Computed values

At the GGA-PBE level, In5GaBi6 in P-4m2, #115 (+1.5% (100) biaxial strain) (remark: doubtful) shows a density of electronic states g(E) within roughly 0.4 eV on either side of the Fermi level of 0.271 states/eV per atom.

At the GGA-PBEsol level, GaAl2AsSb2 in Imm2 (at 4.5 GPa) shows a lowest optical phonon frequency at Γ (imaginary shown as negative) of 51.08 cm-1.

According to rev-vdW-DF2, SnZnS2 in P-6m2, #187 has a directional harmonic mean hole mass ⟨1/m_h*⟩⁻¹ of 1.234 m_e.

At the PET-MAD-S 1.6 (machine-learned potential) level, TiMo in Cmmm, #65 (+3.6% shear deformation between [100] and [010]) (remark: without LO-TO splitting) shows an ω_max(Γ) of 235 cm-1.

At the AM05 level, HfNbN2 in C2, #5 shows a density of electronic states g(E) within roughly 0.4 eV on either side of the Fermi level of 0.330 states/eV per atom.

At the PET-OMAD-S (machine-learned potential) level, LiCuAl2 in Fm-3m, #225 shows a volume of 13.4 Å³ per atom.

At the DFT-LDA level, β-iron monoboride (+1.6% (001) biaxial strain) shows a calculated energy band gap of 0.00 eV. Experimentally, unstrained FeB (Pnma) has a band gap of 0 eV (a metal, no gap).

At the GGA-PBEsol level, AlB2-type TiB2 in P6/mmm shows a volume of 8.4 Å³ per atom. Experimentally, it has a volume of 8.59 Å³/atom (diffraction).

According to PET-MAD-S 1.6 (machine-learned potential), Sn2GeSi in R3m has a c44 of 22.42 GPa, a polycrystalline Poisson's ratio ν (Hill average) of 0.298, a H_V (empirical estimate) of 3.504 GPa, a polycrystalline longitudinal sound velocity of 4.027 km s⁻¹, a transverse wave speed c_T in a polycrystalline solid of 2.158 km s⁻¹ and a θ_D from elastic constants of 235.8 K.

According to HSE06@PBE, Li16TaNbP8O in R3, #146 ((0001) in-plane biaxial strain of +1.5%, no out-of-plane cell relaxation) has a calculated E_g (direct) of 2.605 eV.

According to PET-OMat-S (machine-learned potential), Si6CGe5 in P3m1 (+1.6% biaxial strain in the (0001) plane) has a volume of 20.4 Å³ per atom.

At the PBE+D3(BJ) level, HfZrS2Se2 in Pm, #6 (ε_[010] = +1.6%, uniaxial) shows a lowest optical phonon frequency at Γ (imaginary shown as negative) of 64.76 cm-1.

At the PET-OMAD-S (machine-learned potential) level, Mg3S2Se in P3m1, #156 shows a volume of 23.7 Å³ per atom.

At the PBE+D3(BJ) level, W2SeTe3 in P3m1, #156 shows a volume of 23.1 Å³ per atom.

At the HSE06@PBE level, NaNbO3 (sodium metaniobate) in R3m, #160 ((11-20) in-plane biaxial strain of +3.6%, no out-of-plane cell relaxation) shows a calculated E_g (direct) of 5.431 eV. In experiments on unstrained NaNbO3 (Pbcm), the smallest direct gap is 4.45 eV (295 K, spectroscopic ellipsometry).

According to GGA-PBE, BiAlO3 in C2/m has a ΔE_f of -1.92 eV per atom.

According to GGA-PBEsol, La3FeAl2O9 in P4/mmm, #123 (+2% strain along [001], no Poisson relaxation) has a density of electronic states g(E) within roughly 0.4 eV on either side of the Fermi level of 0.181 states/eV per atom, a spin polarization P close to the Fermi level of -52.17 %, a largest on-site spin moment of 2.228 μB, an energy relative to the unstrained structure of 4.359 meV per atom and a uniaxial stress (+ tensile, − compressive) of 6.621 GPa.

At the rev-vdW-DF2 level, HfZrN2 in C2/m (R-3m order) (remark: doubtful: it includes the strain energy of another functional's geometry) shows a total-energy difference E − E(ordered C2) of -3.694 meV per atom.

According to GGA-PBEsol, Zn5SSe2Te2 in Imm2 (-0.8% uniaxial strain along [100]) has a volume of 23.8 Å³ per atom.

At the PBE+D3(BJ) level, MoSSe in P-3m1, #164 ((0001) in-plane biaxial strain of -4.5%, no out-of-plane cell relaxation) shows a calculated energy band gap of 0.56 eV. In experiments on MoSSe (Janus 1H monolayer, P3m1), the optical gap is 1.75 eV (monolayer, 77 K, photoluminescence).

At the GGA-PBE level, ScFeSi in Pnma, #62 shows a largest on-site spin moment of 0.020 μB.

According to PBE+U, Cu2TaNbO6 in R3 has a volume of 11.4 Å³ per atom.

At the GGA-PBE level, Ta2AsP in Imm2, #44 (-0.5% (001) biaxial strain) shows a longest P bond length in the first coordination shell of 2.559 Å and an ε_⊥ (normal to the (001) plane) of 0.492 %.

At the GGA-PBEsol level, Y4PTe3 in Pm-3m, #221 shows a ΔE_f of -1.41 eV per atom.

At the GGA-PBE level, Cu2InAlSe4 in P-3m1, #164 (ε_[11-20] = +1.5%, uniaxial) shows a length of lattice vector a of 3.951 Å, a lattice parameter c of 14.74 Å, a ρ of 4.826 g cm⁻³, an average nearest-neighbor distance of 2.374 Å, a minimum first-shell coordination distance d_min of Al of 2.616 Å and a longest Al bond length in the first coordination shell of 2.651 Å.

According to MACE-MPA-0 (machine-learned potential), SnSi3C4 in P-43m (+1.6% uniaxial strain along [111], other dimensions held) has an energy relative to the unstrained structure of 3.535 meV per atom and a uniaxial stress (+ tensile, − compressive) of 5.959 GPa.

At the GGA-PBEsol level, rock-salt indium mononitride (constrained to the ScN lattice) shows a Voigt–Reuss–Hill shear modulus of 146.8 GPa, a Young's modulus (Voigt–Reuss–Hill average) of 379.5 GPa, a c11 of 517.2 GPa, a c12 of 198.5 GPa and a c44 of 139.0 GPa.

At the PBE+D3(BJ) level, VCl2 (vanadous chloride) in C2/m, #12 ((001) in-plane biaxial strain of -3%, no out-of-plane cell relaxation) shows a net magnetization of 0.00 μB/atom.

According to rigid-ion Morse (force field), Ba2TiSnO6 in P4/mmm, #123 (-1% (001) biaxial strain) has a volume of 13.3 Å³ per atom.

According to MS2, simple cubic elemental tin has a volume of 27.7 Å³ per atom. Measurements on Sn (I41/amd) find a volume of 27.05 Å³/atom (diffraction).

According to GGA-PBEsol, ZnGeSi2N4 in I-4 (-2% uniaxial strain along [001]) has an energy relative to the unstrained structure of 1.373 meV per atom and a uniaxial stress (+ tensile, − compressive) of -1.768 GPa.

According to PET-OMat-S (machine-learned potential), Pt2Y in Fd-3m has an incompressibility of 155 GPa.